Computed values

cubic MgPtIn (F-43m, no. 216) by SOGGA => formation energy -0.50 eV/atom
Al2GeSi (Cm) by DFT-LDA => formation energy 0.12 eV/atom
tetragonal Zn4La (I4/mmm, no. 139) by DFT (r2SCAN) => formation energy -0.29 eV/atom; vs observed: Zn4La (Cmcm): formation enthalpy = -162 kJ/mol (powder, 298 K, solution calorimetry in liquid tin)
orthorhombic Y2Mn2Ga (Cmmm, no. 65) by MACE-MPA-0 (machine-learned potential) => formation energy -0.16 eV/atom